Simulation summary

We ran DFT-LDA on Rb2KTlI4 (P2/m) and found that its computed largest energy gap near the Fermi level is 3.255 eV and its computed E<sub>gap</sub> (HOMO-LUMO) is 3.255 eV.
We ran MN15-L on sulfur at the oxygen position (site 4 of 4) in YScTa<sub>2</sub>O<sub>8</sub> (C2, monoclinic) (on 1 of 16 sublattice sites) and found that its computed largest energy gap near the Fermi level is 3.680 eV and its computed E<sub>gap</sub> (HOMO-LUMO) is 3.680 eV.
We ran HSE06 hybrid DFT on As substituting for Hg in HgTe (P3221) (1 in 12) and found that its computed largest energy gap near the Fermi level is 0.323 eV and its computed E<sub>gap</sub> (HOMO-LUMO) is 0.000 eV. Experiment gives undoped HgTe (F-43m) a band gap of 0 eV (a semimetal, at an unstated temperature).
We ran DD-r2SCANH on LiCrS<sub>2</sub> (C2/m, monoclinic) and found that its computed largest energy gap near the Fermi level is 2.151 eV, its computed E<sub>gap</sub> (HOMO-LUMO) is 2.151 eV and its maximum local spin moment is 2.795 μ_B. When LiCrS2 (phase not stated) is measured, the ordered moment is 2.26 μB (for Cr, 4.2 K).
When In<sub>3</sub>Al<sub>3</sub>PSb<sub>5</sub> (P3m1, trigonal) is calculated with HSEsol, the computed largest energy gap near the Fermi level is 0.217 eV and the computed E<sub>gap</sub> (HOMO-LUMO) is 0.217 eV.
We ran OFR2 on iridium at the ruthenium position in Na<sub>4</sub>RuH<sub>6</sub> (R-3c, rhombohedral) (on 1 of 4 sublattice sites) and found that its computed largest energy gap near the Fermi level is 1.811 eV and its computed E<sub>gap</sub> (HOMO-LUMO) is 0.000 eV.
When a neutral Sb-on-Ga antisite (site 2 of 3) in Ga5As4Sb (I-4m2) (30-atom cell) is calculated with HSE06 hybrid DFT, the computed largest energy gap near the Fermi level is 0.295 eV and the computed E<sub>gap</sub> (HOMO-LUMO) is 0.216 eV.
When tellurium at the arsenic position (site 3 of 3) in Al<sub>6</sub>P<sub>2</sub>As<sub>3</sub>Sb (P3m1, trigonal) (on 1 of 12 sublattice sites) is calculated with GGA-PBEsol (remark: doubtful), the computed largest energy gap near the Fermi level is 0.208 eV.
When Y<sub>3</sub>Sc<sub>5</sub>N<sub>8</sub> (Cm, monoclinic) is calculated with CAM-B3LYP, the computed largest energy gap near the Fermi level is 3.791 eV and the computed E<sub>gap</sub> (HOMO-LUMO) is 3.791 eV.
We ran PBE0 on MgBeSi<sub>2</sub>P<sub>4</sub> (I-4, tetragonal) and found that its computed largest energy gap near the Fermi level is 2.651 eV and its computed E<sub>gap</sub> (HOMO-LUMO) is 2.651 eV.
We ran SCAN+rVV10 on cadmium at the indium position in ordered In<sub>0.5</sub>Ga<sub>0.5</sub>Se<sub>0.5</sub>Te<sub>0.5</sub> (P6<sub>3</sub>mc, hexagonal) (on 1 of 8 sublattice sites) (remark: doubtful: the moment doesn't fit the electron count, so bands are partly filled on this k-mesh) and found that its computed largest energy gap near the Fermi level is 0.495 eV and its computed E<sub>gap</sub> (HOMO-LUMO) is 0.000 eV.
We ran GGA-PBEsol on Se substituting for S (site 1 of 2) in SrB2S4 (P2/m) (1 in 16) and found that its computed largest energy gap near the Fermi level is 2.218 eV and its computed E<sub>gap</sub> (HOMO-LUMO) is 2.218 eV.
We ran HSE12 on thallium at the indium position in LaInPo<sub>2</sub> (Amm2, orthorhombic) (on 1 of 6 sublattice sites) and found that its computed largest energy gap near the Fermi level is 0.506 eV and its computed E<sub>gap</sub> (HOMO-LUMO) is 0.506 eV.
When lead at the indium position in In<sub>2</sub>GaP<sub>2</sub>Sb (I-4m2, tetragonal) (on 1 of 10 sublattice sites) is calculated with HSE06 hybrid DFT, the computed largest energy gap near the Fermi level is 0.255 eV and the computed E<sub>gap</sub> (HOMO-LUMO) is 0.000 eV.
We ran RS-DDH on mercury at the sodium position in K<sub>2</sub>NaAlP<sub>2</sub> (Ibam, orthorhombic) (x_Hg = 10%) and found that its computed largest energy gap near the Fermi level is 1.055 eV, its net spin magnetic moment per cell is 1 μ_B and its maximum local spin moment is 0.183 μ_B.
We ran DD-RSH-CAM on Mg3MnO4 (Cmmm) and found that its computed largest energy gap near the Fermi level is 5.968 eV, its computed E<sub>gap</sub> (HOMO-LUMO) is 5.968 eV and its maximum local spin moment is 4.509 μ_B.
We ran GGA-PBEsol on niobium at the germanium position in Bi<sub>2</sub>Ge<sub>3</sub>O<sub>9</sub> (P6<sub>3</sub>/m, hexagonal) (on 1 of 6 sublattice sites) and found that its computed largest energy gap near the Fermi level is 2.831 eV and its computed E<sub>gap</sub> (HOMO-LUMO) is 0.000 eV.
When hydrogen at the oxygen position (site 3 of 4) in lanarkite-type Pb<sub>2</sub>MoO<sub>5</sub> (on 1 of 20 sublattice sites) is calculated with r2SCAN meta-GGA (remark: doubtful), the computed largest energy gap near the Fermi level is 2.011 eV. In experiments on undoped Pb2MoO5 (C2/m), the band gap is 4.25 eV (single crystal, optical absorption edge).
We ran GGA-PBEsol on a neutral Se vacancy (site 6 of 6) in Cd4SSe3 (Pm) (32-atom cell) and found that its computed largest energy gap near the Fermi level is 1.088 eV and its computed E<sub>gap</sub> (HOMO-LUMO) is 1.088 eV.
We ran revPBE0 on Mg<sub>2</sub>TeO<sub>5</sub> (C2/c, monoclinic) and found that its computed largest energy gap near the Fermi level is 5.367 eV and its computed E<sub>gap</sub> (HOMO-LUMO) is 5.367 eV.
We ran TASK on neutral xenon at an interstitial site in CsCdVCl<sub>6</sub> (P312, trigonal) (27-atom supercell) (remark: doubtful) and found that its computed largest energy gap near the Fermi level is 1.251 eV.
We ran r2SCAN meta-GGA on neutral lithium on the iron site in LiAc<sub>2</sub>FeO<sub>6</sub> (Fm-3m, cubic) (40-atom supercell) (remark: not the ground state) and found that its computed largest energy gap near the Fermi level is 0.796 eV and its computed E<sub>gap</sub> (HOMO-LUMO) is 0.000 eV.
We ran PBE0 on tin at the indium position in Ba<sub>2</sub>RuInO<sub>6</sub> (Fm-3m, cubic) (on 1 of 4 sublattice sites) (remark: not the ground state; doubtful: the moment doesn't fit the electron count, so bands are partly filled on this k-mesh) and found that its computed largest energy gap near the Fermi level is 1.924 eV, its computed E<sub>gap</sub> (HOMO-LUMO) is 0.000 eV, its net spin magnetic moment per cell is 11.25 μ_B and its maximum local spin moment is 2.104 μ_B.
We ran HSE06 hybrid DFT on palladium at the silver position (site 4 of 4) in Ag<sub>4</sub>CdGe<sub>2</sub>S<sub>7</sub> (Cc, monoclinic) (on 1 of 8 sublattice sites) and found that its computed largest energy gap near the Fermi level is 1.537 eV, its computed E<sub>gap</sub> (HOMO-LUMO) is 1.537 eV, its net spin magnetic moment per cell is 1 μ_B and its maximum local spin moment is 0.565 μ_B.
When sulfur at the oxygen position (next to 1 Ta) in Ta<sub>2</sub>VO<sub>6</sub> (C2/m, monoclinic) (on 1 of 24 sublattice sites) is calculated with HISS, the computed largest energy gap near the Fermi level is 3.082 eV, the computed E<sub>gap</sub> (HOMO-LUMO) is 3.082 eV, the net spin magnetic moment per cell is 12 μ_B and the maximum local spin moment is 2.486 μ_B.
We ran HSE06 hybrid DFT on KLiCd<sub>3</sub>O<sub>4</sub> (Cm, monoclinic) and found that its computed largest energy gap near the Fermi level is 2.050 eV and its computed E<sub>gap</sub> (HOMO-LUMO) is 2.050 eV.
When bismuth at the selenium position in Ag<sub>3</sub>NO<sub>3</sub>Se (R3c, rhombohedral) (on 1 of 4 sublattice sites) is calculated with r2SCAN meta-GGA, the computed largest energy gap near the Fermi level is 0.530 eV and the computed E<sub>gap</sub> (HOMO-LUMO) is 0.000 eV.
We ran HSE06 hybrid DFT on arsenic at the tellurium position (site 2 of 3) in a sheet of ordered MoS<sub>0.5</sub>Te<sub>1.5</sub> (on 1 of 18 sublattice sites) and found that its computed largest energy gap near the Fermi level is 1.280 eV and its computed E<sub>gap</sub> (HOMO-LUMO) is 0.000 eV.
We ran r2SCAN meta-GGA on aluminum at the copper position in beta-CuCNS (P6<sub>3</sub>mc, hexagonal) (on 1 of 18 sublattice sites) and found that its computed largest energy gap near the Fermi level is 0.799 eV and its computed E<sub>gap</sub> (HOMO-LUMO) is 0.000 eV. Experiment gives undoped CuCNS (P63mc) a band gap of 3.6 eV.
We ran HISS on neutral interstitial oxygen in Rb<sub>2</sub>Zn<sub>2</sub>OS<sub>2</sub> (C2/m, monoclinic) (28-atom supercell) and found that its computed largest energy gap near the Fermi level is 3.802 eV and its computed E<sub>gap</sub> (HOMO-LUMO) is 3.802 eV.
When copper at the magnesium position in wolframite-type MgWO<sub>4</sub> (P2/c, monoclinic) (x_Cu = 25%) is calculated with HISS, the computed largest energy gap near the Fermi level is 4.253 eV, the computed E<sub>gap</sub> (HOMO-LUMO) is 4.253 eV, the net spin magnetic moment per cell is 1 μ_B and the maximum local spin moment is 0.842 μ_B. Measurements on undoped MgWO4 (wolframite, monoclinic, P2/c) find a band gap of 4.06 eV.
We ran vdW-DF2 on neutral titanium on the vanadium site in Ti<sub>2</sub>VO<sub>6</sub> (P4<sub>2</sub>/mnm, tetragonal) (36-atom supercell) and found that its computed largest energy gap near the Fermi level is 1.110 eV and its computed E<sub>gap</sub> (HOMO-LUMO) is 0.000 eV.